DFT results

Within DFT (PBEsol), KAsF₄ in Pmn2₁, no. 31 is found to have a mass per unit volume of 3.618 g/cm³, an average nearest-neighbor distance of 2.119 Å, a unit-cell parameter a of 3.674 Å, a b lattice parameter of 6.126 Å, a c-axis length of 7.750 Å and an average K-site bond length (9 nearest neighbors) of 2.749 Å.
Within DFT (PBEsol), TiMnCo₄ in F4̄3m, no. 216 (+3% biaxial strain in the (001) plane) is found to have a mass per unit volume of 7.818 g/cm³, an average nearest-neighbor distance of 2.425 Å, a distance from cobalt to the closest atom in its first coordination shell of 2.306 Å, a maximum first-shell bond length around cobalt of 2.382 Å and an out-of-plane strain ε_⊥ for the (001) orientation of -2.756 %.
TaZr₂SiGe in Pmc2₁, no. 26 was studied in r2SCAN meta-GGA, where its mass per unit volume equals 8.564 g/cm³, its average nearest-neighbor distance equals 2.620 Å, its unit-cell parameter a equals 3.767 Å, its b lattice parameter equals 13.83 Å, its c-axis length equals 6.910 Å and its average Zr-site bond length (6 nearest neighbors) equals 2.787 Å.
CrNb₂AlC₃ in R3m, no. 160 was studied in DFT (PBEsol), where its mass per unit volume equals 6.529 g/cm³, its average nearest-neighbor distance equals 2.052 Å, its unit-cell parameter a equals 3.229 Å, its c-axis length equals 25.42 Å and its average Cr-site bond length (3 nearest neighbors) equals 1.865 Å.
Hg2ZnTe3 in Immm was studied in r2SCAN meta-GGA, where its mass per unit volume equals 8.787 g/cm³, its average nearest-neighbor distance equals 2.929 Å, its unit-cell parameter a equals 4.212 Å, its b lattice parameter equals 5.942 Å, its c-axis length equals 12.83 Å and its average Hg-site bond length (6 nearest neighbors) equals 3.034 Å.
ordered PbCuCrTe₀.₅S₂.₅ in Pm, no. 6 was studied in r2SCAN meta-GGA, where its mass per unit volume equals 6.250 g/cm³, its average nearest-neighbor distance equals 2.497 Å, its unit-cell parameter a equals 8.005 Å, its b lattice parameter equals 3.790 Å, its cell angle beta (conventional cell) equals 106.5 deg and its mean first-shell distance at the Pb site equals 3.217 Å.
Within HSE06 hybrid DFT, SrPdO3 in P63/mmc is found to have a mass per unit volume of 5.937 g/cm³, an average nearest-neighbor distance of 2.136 Å, a unit-cell parameter a of 5.465 Å, a c-axis length of 5.235 Å and an average Sr-site bond length (18 nearest neighbors) of 3.083 Å.
GaAl₃BSb₅ in R3m, no. 160 was studied in r2SCAN meta-GGA, where its mass per unit volume equals 4.696 g/cm³, its average nearest-neighbor distance equals 2.555 Å, its unit-cell parameter a equals 4.244 Å, its c-axis length equals 52.38 Å and its mean first-shell distance at the Sb site equals 2.603 Å.
Within rVV10, VSn₃Se₅Te₃ in P3m1, no. 156 is found to have a mass per unit volume of 5.888 g/cm³, an average nearest-neighbor distance of 2.790 Å, a unit-cell parameter a of 3.946 Å, a c-axis length of 24.78 Å and an average Sn-site bond length (6 nearest neighbors) of 2.857 Å.
Within r2SCAN meta-GGA, W₃In in P4/mmm, no. 123 is found to have a mass per unit volume of 16.18 g/cm³, an average nearest-neighbor distance of 2.767 Å, a unit-cell parameter a of 3.357 Å, a c-axis length of 6.069 Å and a mean first-shell distance at the W site of 2.873 Å.
Within r2SCAN meta-GGA, Sc₄NiPt₃Cu₄Sn₄ in P4̄3m, no. 215 (+1% biaxial strain in the (001) plane) is found to have a mass per unit volume of 9.656 g/cm³, an average nearest-neighbor distance of 2.757 Å, a distance from scandium to the closest atom in its first coordination shell of 2.762 Å, a maximum first-shell bond length around scandium of 3.314 Å and an out-of-plane strain ε_⊥ for the (001) orientation of -1.801 %.
Within DFT (PBEsol), MnPt₂Li in Fm3̄m, no. 225 (remark: not the ground state) is found to have a mass per unit volume of 14.03 g/cm³, an average nearest-neighbor distance of 2.590 Å, a unit-cell parameter a of 5.982 Å and an average Pt-site bond length (8 nearest neighbors) of 2.590 Å.
BaAgSi₆ in P4/mmm, no. 123 was studied in DFT (PBEsol), where its mass per unit volume equals 4.503 g/cm³, its average nearest-neighbor distance equals 2.565 Å, its unit-cell parameter a equals 4.712 Å, its c-axis length equals 6.871 Å and its average Si-site bond length (5 nearest neighbors) equals 2.549 Å.
Within r²SCAN+D3(BJ), C₂₂I₁₄ in C2/m, no. 12 is found to have a mass per unit volume of 3.867 g/cm³, an average nearest-neighbor distance of 1.650 Å, a unit-cell parameter a of 15.26 Å, a b lattice parameter of 10.00 Å, a c-axis length of 11.86 Å and a cell angle beta (conventional cell) of 104.4 deg.
Within r2SCAN meta-GGA, TaV₂Mo₂Si₁₀ in I4/mmm, no. 139 is found to have a mass per unit volume of 6.293 g/cm³, an average nearest-neighbor distance of 2.555 Å, a unit-cell parameter a of 3.183 Å, a c-axis length of 39.35 Å and an average Mo-site bond length (10 nearest neighbors) of 2.612 Å.
Within r2SCAN meta-GGA, copper germanium sulphide in Cm, no. 8 (Cm order) is found to have a mass per unit volume of 4.426 g/cm³, an average nearest-neighbor distance of 2.240 Å, a unit-cell parameter a of 6.534 Å, a b lattice parameter of 11.23 Å, a c-axis length of 6.433 Å and a cell angle beta (conventional cell) of 109.8 deg. Experimentally, Cu2GeS3 (α, tetragonal) has a density of 4.34 g/cm³ (experimental).
nickelous oxide in Fm3̄m, no. 225 was studied in rVV10 (remark: not the ground state), where its mass per unit volume equals 6.486 g/cm³, its average nearest-neighbor distance equals 2.122 Å, its unit-cell parameter a equals 4.245 Å and its average Ni-site bond length (4 nearest neighbors) equals 2.122 Å. Measurements on it find a density of 6.67 g/cm³ (bunsenite) and a = 4.177 Å (rock-salt).
Ca₃GdNP₂ in Immm, no. 71 was studied in DFT (PBEsol), where its mass per unit volume equals 3.820 g/cm³, its average nearest-neighbor distance equals 2.517 Å, its unit-cell parameter a equals 4.538 Å, its b lattice parameter equals 4.598 Å, its c-axis length equals 14.73 Å and its average Gd-site bond length (2 nearest neighbors) equals 2.299 Å.
Ba2GeS3 in C2/c was studied in r2SCAN meta-GGA, where its mass per unit volume equals 4.142 g/cm³, its average nearest-neighbor distance equals 2.812 Å, its unit-cell parameter a equals 13.63 Å, its b lattice parameter equals 6.317 Å, its c-axis length equals 8.716 Å and its cell angle beta (conventional cell) equals 108.6 deg.
Al₃AsS₃ in Cm, no. 8 was studied in HSE06 hybrid DFT, where its mass per unit volume equals 2.657 g/cm³, its average nearest-neighbor distance equals 2.257 Å, its unit-cell parameter a equals 12.78 Å, its b lattice parameter equals 3.765 Å, its c-axis length equals 6.633 Å and its cell angle beta (conventional cell) equals 99.24 deg.
Within rVV10, Hf₄VS₈Te₂ in P3m1, no. 156 is found to have a mass per unit volume of 6.003 g/cm³, an average nearest-neighbor distance of 2.579 Å, a unit-cell parameter a of 3.671 Å, a c-axis length of 30.25 Å and an average V-site bond length (3 nearest neighbors) of 2.382 Å.
ScCu₂Zn in Pm3̄m, no. 221 was studied in r2SCAN meta-GGA, where its mass per unit volume equals 6.714 g/cm³, its average nearest-neighbor distance equals 2.579 Å and its unit-cell parameter a equals 6.170 Å.
TiNb2WC4 in R3m was studied in r2SCAN meta-GGA, where its mass per unit volume equals 9.001 g/cm³, its average nearest-neighbor distance equals 2.196 Å, its unit-cell parameter a equals 3.119 Å, its c-axis length equals 30.59 Å and its average Ti-site bond length (6 nearest neighbors) equals 2.187 Å.
copper zinc tin sulphide in Ama2, no. 40 was studied in r2SCAN meta-GGA, where its mass per unit volume equals 4.565 g/cm³, its average nearest-neighbor distance equals 2.303 Å, its unit-cell parameter a equals 7.670 Å, its b lattice parameter equals 7.722 Å and its c-axis length equals 10.79 Å. When Cu2ZnSnS4 (tetragonal, I-4) is measured, the density is 4.49 g/cm³.
PdHgIn4 in Imma was studied in r2SCAN meta-GGA, where its mass per unit volume equals 8.727 g/cm³, its average nearest-neighbor distance equals 2.787 Å, its unit-cell parameter a equals 9.404 Å, its b lattice parameter equals 13.13 Å and its c-axis length equals 9.444 Å.
Within rev-vdW-DF2, TaPtS₄ in P2/m, no. 10 is found to have a mass per unit volume of 7.069 g/cm³, an average nearest-neighbor distance of 2.436 Å, a unit-cell parameter a of 5.619 Å, a b lattice parameter of 3.513 Å, a c-axis length of 6.000 Å and a cell angle beta (conventional cell) of 90.43 deg.
MnFeCo₃Ni₃ in Cccm, no. 66 was studied in DFT (PBEsol), where its mass per unit volume equals 9.094 g/cm³, its average nearest-neighbor distance equals 2.457 Å, its unit-cell parameter a equals 6.957 Å, its b lattice parameter equals 7.002 Å and its c-axis length equals 6.952 Å.
Within r2SCAN meta-GGA, HfAlPd₆ in P4/mmm, no. 123 is found to have a mass per unit volume of 11.55 g/cm³, an average nearest-neighbor distance of 2.744 Å, a unit-cell parameter a of 3.946 Å, a c-axis length of 15.58 Å and an average Al-site bond length (12 nearest neighbors) of 2.758 Å.
YPt₂Al in P6₃/mmc, no. 194 was studied in r2SCAN meta-GGA, where its mass per unit volume equals 11.28 g/cm³, its average nearest-neighbor distance equals 2.686 Å, its unit-cell parameter a equals 4.313 Å, its c-axis length equals 9.247 Å and its average Pt-site bond length (11 nearest neighbors) equals 2.867 Å.
BeAg₂GeSe₄ in Aem2, no. 39 was studied in r2SCAN meta-GGA, where its mass per unit volume equals 5.444 g/cm³, its average nearest-neighbor distance equals 2.327 Å, its unit-cell parameter a equals 8.285 Å, its b lattice parameter equals 8.282 Å and its c-axis length equals 10.90 Å.
CaCoNiSi₂ in I4̄, no. 82 was studied in r2SCAN meta-GGA, where its mass per unit volume equals 4.738 g/cm³, its average nearest-neighbor distance equals 2.422 Å, its unit-cell parameter a equals 5.538 Å and its c-axis length equals 19.55 Å.
Within rev-vdW-DF2, Sn₃SeTe₅ in P3m1, no. 156 is found to have a mass per unit volume of 6.567 g/cm³, an average nearest-neighbor distance of 3.018 Å, a unit-cell parameter a of 4.297 Å, a c-axis length of 16.97 Å and an average Sn-site bond length (6 nearest neighbors) of 3.029 Å.